Simulation summary

compound	space group	case	functional	volume per atom [Å³ per atom]	experiment
2H-silicon carbide	P6<sub>3</sub>mc	+2.4% biaxial strain in the (11-20) plane	PET-MAD-S 1.6 (machine-learned potential)	11	unstrained SiC (P63mc): volume = 10.34 Å³/atom (diffraction)
niobium (Nb)	Fddd	+1.5% biaxial strain in the (010) plane	optB88-vdW	19	unstrained Nb (Im-3m): volume = 18.56 Å³/atom (diffraction)